Simulation summary

* AcNpTiO6 in P312: r²SCAN theoretical band gap with spin-orbit coupling 0.50 eV
* PdIrBr6 in C2/m: r2SCAN+rVV10 theoretical band gap with spin-orbit coupling 0.12 eV
* Rb2IrTe3O12 in C2/m, monoclinic: r²SCAN theoretical band gap with spin-orbit coupling 0.28 eV
* RuAl2 in Fddd: GW (G0W0@HSE06) theoretical band gap with spin-orbit coupling 0.54 eV, theoretical least direct gap with spin-orbit coupling 1.59 eV [expt.: band gap 0.3 eV (polycrystal, 95% dense, Arrhenius fit of resistivity above 500 K)]
* BaPuCl4 in C2/c, monoclinic: r2SCAN+rVV10 theoretical band gap with spin-orbit coupling 0.33 eV
* PtGeS in Pca21, orthorhombic: GW (G0W0@r2SCAN) theoretical band gap with spin-orbit coupling 1.29 eV
* Sb2AsS2 in C2/m, monoclinic: GW (G0W0@r2SCAN) theoretical band gap with spin-orbit coupling 0.69 eV
* NaNpSeS in R3m, rhombohedral: r2SCAN+rVV10 theoretical band gap with spin-orbit coupling 0.62 eV
* Na2Np2HfS6 in C2/m, monoclinic: r²SCAN theoretical band gap with spin-orbit coupling 0.41 eV
* NdBi3O4Br4 in Amm2, orthorhombic: HSE (remark: 4f levels left out) theoretical band gap with spin-orbit coupling 2.81 eV, theoretical least direct gap with spin-orbit coupling 2.86 eV
* KPbP in P63mc, hexagonal: r2SCAN+rVV10 theoretical band gap with spin-orbit coupling 0.63 eV, theoretical least direct gap with spin-orbit coupling 0.71 eV
* TiTa2O6 in P-1, triclinic: r²SCAN theoretical band gap with spin-orbit coupling 0.00 eV
* TlPm(SO4)2 in C2/m: HSE (remark: 4f levels left out) theoretical band gap with spin-orbit coupling 6.32 eV, theoretical least direct gap with spin-orbit coupling 6.40 eV
* MgZn7O8 in Cm, monoclinic: GW (G0W0@r2SCAN) theoretical band gap with spin-orbit coupling 3.51 eV